First-principles data

With PET-MAD-S 1.6+D3(BJ) (machine-learned potential), we obtain for cubic cesium lead fluoride [Pm-3m, #221] (pressure: 2 GPa) a shear modulus (Hill average) of 19.19 GPa, a Young's modulus (Hill average) of 51.52 GPa, an elastic constant C11 of 119.9 GPa, an elastic constant C12 of 21.74 GPa, an elastic constant C44 of 8.99 GPa and a Poisson's ratio (Hill average) of 0.342.

With PBE+D3(BJ), we obtain for trigonal Hf2ZrSe6 [P-3m1, #164] a shear modulus (Hill average) of 26.66 GPa, a Young's modulus (Hill average) of 64.09 GPa, an elastic constant C11 of 116.1 GPa, an elastic constant C12 of 22.31 GPa and an elastic constant C13 of 8.81 GPa.

Calculations on rhombohedral AlIn3PSb3 [R3m, #160] with PET-OMat-S+D3(BJ) (machine-learned potential) yield a shear modulus (Hill average) of 23.24 GPa, a Young's modulus (Hill average) of 60.27 GPa, an elastic constant C11 of 86.13 GPa, an elastic constant C12 of 33.10 GPa, an elastic constant C13 of 28.37 GPa and an elastic constant C33 of 92.41 GPa.

Calculations on Co9Rh [Amm2] with PET-OMat-S (machine-learned potential) yield a shear modulus (Hill average) of 88.88 GPa, a Young's modulus (Hill average) of 222.4 GPa, a Poisson's ratio (Hill average) of 0.251, a longitudinal speed of sound in a polycrystal of 5.341 km/s, a transverse speed of sound in a polycrystal of 3.079 km/s and an elastic Debye temperature of 454.7 K.

Calculations on trigonal magnesium germanium nitride [P3m1, #156] with MACE-MPA-0 (machine-learned potential) yield a shear modulus (Hill average) of 67.70 GPa, a Young's modulus (Hill average) of 172.9 GPa, an elastic constant C11 of 227.2 GPa, an elastic constant C12 of 83.31 GPa, an elastic constant C13 of 68.96 GPa and an elastic constant C33 of 266.5 GPa.

Calculations on ThFe2 [Fd-3m] (on the lattice of ThOs2) with PET-OMat-S (machine-learned potential) yield a shear modulus (Hill average) of 22.50 GPa, a Young's modulus (Hill average) of 64.30 GPa, an elastic constant C11 of 174.8 GPa, an elastic constant C12 of 139.6 GPa, an elastic constant C44 of 26.49 GPa and a Poisson's ratio (Hill average) of 0.429.

Calculations on tetragonal CrTiN2 [P4/mmm, #123] (in the CrZrN2 lattice) with PET-OMat-S (machine-learned potential) yield a shear modulus (Hill average) of 72.69 GPa, a Young's modulus (Hill average) of 183.8 GPa, an elastic constant C11 of 233.2 GPa, an elastic constant C12 of 33.06 GPa, an elastic constant C13 of 106.7 GPa and an elastic constant C33 of 225.6 GPa.

Calculations on monoclinic YGa5N6 [P2/m, #10] with PET-OMAD-S (machine-learned potential) yield a shear modulus (Hill average) of 99.71 GPa and a Young's modulus (Hill average) of 254.9 GPa.

Calculations on triclinic Na2ZnSnO4 [P1, #1] with MACE-MPA-0+D3(BJ) (machine-learned potential) yield a shear modulus (Hill average) of 56.84 GPa, a Young's modulus (Hill average) of 143.5 GPa, a highest zone-centre vibration of the computed cell of 593.4 cm⁻¹, an energy relative to the C2/m order of 12.56 meV/atom, a Poisson's ratio (Hill average) of 0.262 and a longitudinal speed of sound in a polycrystal of 5.796 km/s.

Calculations on tetragonal LiSr4Mg [I422, #97] with MACE-MPA-0 (machine-learned potential) yield a shear modulus (Hill average) of 8.47 GPa, a Young's modulus (Hill average) of 21.46 GPa, an elastic constant C11 of 24.64 GPa, an elastic constant C12 of 11.90 GPa, an elastic constant C13 of 10.97 GPa and an elastic constant C33 of 21.62 GPa.

Calculations on monoclinic WTi2SnS8 [C2/m, #12] with PET-MAD-S 1.6 (machine-learned potential) yield a shear modulus (Hill average) of 29.49 GPa and a Young's modulus (Hill average) of 71.03 GPa.

Calculations on normal spinel nickel aluminate with GGA-PBEsol yield a shear modulus (Hill average) of 55.45 GPa, a Young's modulus (Hill average) of 152.6 GPa, an elastic constant C11 of 237.1 GPa, an elastic constant C12 of 189.2 GPa, an elastic constant C44 of 96.22 GPa and a largest spin moment on one atom of 1.562 μB.

Calculations on monoclinic PtNi7Ge2Si6 [Pm, #6] with MACE-MPA-0 (machine-learned potential) yield a shear modulus (Hill average) of 68.33 GPa, a Young's modulus (Hill average) of 179.2 GPa, a Poisson's ratio (Hill average) of 0.311, a longitudinal speed of sound in a polycrystal of 5.803 km/s, a transverse speed of sound in a polycrystal of 3.040 km/s and an elastic Debye temperature of 431.6 K.

Calculations on HfZr2Nb2N5 [Cm] with PET-MAD-S 1.6 (machine-learned potential) yield a shear modulus (Hill average) of 113.7 GPa and a Young's modulus (Hill average) of 291.0 GPa.

With PET-OMat-S (machine-learned potential), we obtain for hexagonal Fe3TlS3 [P63/m, #176] a shear modulus (Hill average) of 8.88 GPa, a Young's modulus (Hill average) of 21.04 GPa, an elastic constant C11 of 19.00 GPa, an elastic constant C12 of 12.28 GPa, an elastic constant C13 of -6.71 GPa and an elastic constant C33 of 69.34 GPa.

Calculations on trigonal Cu2InGaO4 [P-3m1, #164] with GGA-PBEsol yield a shear modulus (Hill average) of 43.65 GPa, a Young's modulus (Hill average) of 119.1 GPa, an elastic constant C11 of 188.1 GPa, an elastic constant C12 of 86.18 GPa and an elastic constant C13 of 110.8 GPa.

With SevenNet-l3i5 (machine-learned potential), we obtain for orthorhombic KScSn2O6 [Amm2, #38] a shear modulus (Hill average) of 48.58 GPa, a Young's modulus (Hill average) of 128.3 GPa, a Poisson's ratio (Hill average) of 0.321, a longitudinal speed of sound in a polycrystal of 6.038 km/s, a transverse speed of sound in a polycrystal of 3.103 km/s and an elastic Debye temperature of 432.0 K.

With GGA-PBE, we obtain for LaIn2N3 [P-3m1] a shear modulus (Hill average) of 56.10 GPa, a Young's modulus (Hill average) of 147.9 GPa, an elastic constant C11 of 226.4 GPa, an elastic constant C12 of 98.39 GPa and an elastic constant C13 of 82.01 GPa.

Calculations on HfV2C2Si [P3m1] with MACE-MPA-0 (machine-learned potential) yield a shear modulus (Hill average) of 78.90 GPa, a Young's modulus (Hill average) of 206.2 GPa, an elastic constant C11 of 287.1 GPa, an elastic constant C12 of 113.6 GPa, an elastic constant C13 of 128.6 GPa and an elastic constant C33 of 282.4 GPa.

With MACE-MPA-0 (machine-learned potential), we obtain for trigonal PtSi5C5Sn [P3m1, #156] a shear modulus (Hill average) of 91.53 GPa, a Young's modulus (Hill average) of 231.9 GPa, an elastic constant C11 of 282.2 GPa, an elastic constant C12 of 98.79 GPa, an elastic constant C13 of 87.25 GPa and an elastic constant C33 of 393.4 GPa.

Calculations on hexagonal TiCu [P-6m2, #187] with EAM (force field) (remark: doubtful: it relaxed to a cell whose proportions differ from the given one's by over 8%) yield a shear modulus (Hill average) of 33.45 GPa, a Young's modulus (Hill average) of 89.96 GPa, an elastic constant C11 of 137.1 GPa, an elastic constant C12 of 93.72 GPa, an elastic constant C13 of 55.79 GPa and an elastic constant C33 of 184.5 GPa. As measured, TiCu (amorphous) has a Young's modulus of 98.1 GPa.

Calculations on trigonal Ca2MgF6 [P-3m1, #164] with PET-MAD-S 1.6 (machine-learned potential) yield a shear modulus (Hill average) of 35.64 GPa, a Young's modulus (Hill average) of 94.64 GPa, an elastic constant C11 of 127.0 GPa, an elastic constant C12 of 74.20 GPa, an elastic constant C13 of 70.35 GPa and an elastic constant C33 of 140.5 GPa.

With GGA-PBE, we obtain for WZ indium phosphide a shear modulus (Hill average) of 31.08 GPa, a Young's modulus (Hill average) of 79.42 GPa, an elastic constant C11 of 104.6 GPa, an elastic constant C12 of 42.32 GPa and an elastic constant C13 of 30.54 GPa. As measured, InP (F-43m) has a shear modulus of 34.3 GPa (isotropic average of measured elastic constants) and a Young's modulus of 89 GPa.

With PET-OMat-S (machine-learned potential), we obtain for tetragonal Fe2Co2Pd3 [I4mm, #107] a shear modulus (Hill average) of 61.66 GPa, a Young's modulus (Hill average) of 164.0 GPa, an elastic constant C11 of 240.0 GPa, an elastic constant C12 of 87.39 GPa, an elastic constant C13 of 144.5 GPa and an elastic constant C33 of 216.4 GPa.

Calculations on Th [Fm-3m] (started as fcc) with SevenNet-l3i5 (machine-learned potential) yield a shear modulus (Hill average) of 20.68 GPa, a Young's modulus (Hill average) of 55.37 GPa, an elastic constant C11 of 82.12 GPa, an elastic constant C12 of 44.90 GPa, an elastic constant C44 of 22.18 GPa and a Poisson's ratio (Hill average) of 0.339. When Th (Fm-3m) is measured, the shear modulus is 26.89 GPa (298 K, quasi-isotropic), the Young's modulus is 71 GPa (298 K), the C11 is 75.3 GPa (single crystal, 298 K, adiabatic), the C12 is 48.9 GPa (α, fcc, single crystal, 300 K, adiabatic), the C44 is 47.8 GPa (single crystal, 300 K, ultrasonic resonance and pulse-echo) and the Poisson's ratio is 0.27 (fcc (α-Th), 298 K, annealed).

Calculations on Sc2GaN3 [I4/mmm] with GGA-PBE yield a shear modulus (Hill average) of 134.0 GPa, a Young's modulus (Hill average) of 326.5 GPa, an elastic constant C11 of 390.6 GPa, an elastic constant C12 of 54.46 GPa and an elastic constant C13 of 130.6 GPa.

Calculations on rhombohedral ordered Si0.5Ge0.3Sn0.2 [R3m, #160] with PET-OMAD-S (machine-learned potential) yield a shear modulus (Hill average) of 29.71 GPa, a Young's modulus (Hill average) of 77.64 GPa, an elastic constant C11 of 105.7 GPa, an elastic constant C12 of 43.33 GPa, an elastic constant C13 of 46.15 GPa and an elastic constant C33 of 121.3 GPa.

Calculations on cubic Sr2PbZrO6 [Fm-3m, #225] with MACE-MPA-0 (machine-learned potential) yield a shear modulus (Hill average) of 65.93 GPa, a Young's modulus (Hill average) of 170.7 GPa, an elastic constant C11 of 259.1 GPa, an elastic constant C12 of 78.17 GPa, an elastic constant C44 of 53.25 GPa and a Poisson's ratio (Hill average) of 0.294.

With PET-OMat-S (machine-learned potential), we obtain for Pd3Ag3Sn2 [Pmm2] a shear modulus (Hill average) of 26.11 GPa and a Young's modulus (Hill average) of 72.44 GPa.

With GGA-PBE, we obtain for orthorhombic ordered Sn0.5Ge0.25Si0.25 [Pmm2, #25] a shear modulus (Hill average) of 30.68 GPa and a Young's modulus (Hill average) of 76.39 GPa.

Calculations on tetragonal Mg3S2Se [I-4m2, #119] with GGA-PBEsol yield a shear modulus (Hill average) of 17.09 GPa, a Young's modulus (Hill average) of 46.43 GPa, an elastic constant C11 of 84.21 GPa, an elastic constant C12 of 32.01 GPa and an elastic constant C13 of 48.67 GPa.

With GGA-PBEsol, we obtain for t-zirconia a shear modulus (Hill average) of 76.81 GPa, a Young's modulus (Hill average) of 203.1 GPa, an elastic constant C11 of 372.6 GPa, an elastic constant C12 of 223.3 GPa and an elastic constant C13 of 65.36 GPa. Measurements on it find a Young's modulus of 200 GPa (tetragonal (Y-TZP), ceramic, yttria-stabilised). Measurements on ZrO2 (monoclinic, P21/c) find a shear modulus of 96.3 GPa (polycrystal, 298 K).